When WSe2 (P63/mmc) is measured, the thermal conductivity is 40 W/(m K) (in the basal plane, 295 K, time-domain thermoreflectance).
Task: estimate the r2SCAN+D3(BJ) result for 2H-tungsten diselenide.
Answer: average lattice thermal conductivity at 300 K 40.27 W m-1 K-1, κ_lat ⊥ c at 300 K 58.88 W m-1 K-1 and lattice thermal conductivity (κxx + κyy + κzz)/3 at 300 K with one isotope per element 43.38 W m-1 K-1

Q: What does DFT-LDA give for tetragonal CoPt2Cu (P4/mmm, No. 123) (remark: doubtful: it includes the strain energy of another functional's geometry)?
A: The formation energy from the elements is -0.08 eV atom⁻¹.

Q: What does hybrid DFT (HSE06) give for hexagonal titanium monosulfide (P-6m2, No. 187) (under +2.25% shear between [1-100] and [0001])?
A: The lowest Γ-point phonon frequency excluding acoustic modes (imaginary reported as negative) is 332.4 cm-1.

Task: estimate the DFT (PBEsol) result for monoclinic LaYSe4 (C2/m, No. 12).
Answer: average electron effective mass 0.40 m_0

Task: estimate the PET-MAD-S 1.6 (machine-learned potential) result for tetragonal Rb2Mg2PBi (P4mm, No. 99).
Answer: lowest Γ-point phonon frequency excluding acoustic modes (imaginary reported as negative) 60.95 cm-1, average lattice thermal conductivity at 300 K 2.498 W m-1 K-1, κ_lat ⊥ c at 300 K 3.245 W m-1 K-1, c-axis lattice thermal conductivity at 300 K 1.004 W m-1 K-1 and lattice thermal conductivity (κxx + κyy + κzz)/3 at 300 K with one isotope per element 2.525 W m-1 K-1

Task: estimate the hybrid DFT (HSE06) result for tetragonal ZrTi2GeO8 (I-4, No. 82).
Answer: calculated bandgap 4.12 eV

Task: estimate the r2SCAN+D4 result for hexagonal Ca3BPO3 (P6_3/mmc, No. 194) (remark: without LO-TO splitting).
Answer: highest Γ-point phonon frequency 1313 cm-1

Task: estimate the HSE12s result for cubic Ta3Ru (Pm-3n, No. 223).
Answer: calculated bandgap 0.00 eV

Q: What does MACE-MPA-0 (machine-learned potential) give for WCu4Al (Cmmm)?
A: The formation energy from the elements is 0.11 eV atom⁻¹.

Q: What does TM give for rhombohedral Sn2PAs (R3m, No. 160)?
A: The mh* (harmonic average over directions) is 0.436 m_0.

Task: estimate the DFT (PBEsol) result for trigonal TiMo3Si2C6 (P3m1, No. 156).
Answer: density of states within about 0.4 eV of the Fermi energy 0.428 states/eV per atom

Q: What does DFT (PBEsol) give for orthorhombic LaYFe2Ge2Si4 (Amm2, No. 38)?
A: The formation energy from the elements is -0.66 eV atom⁻¹.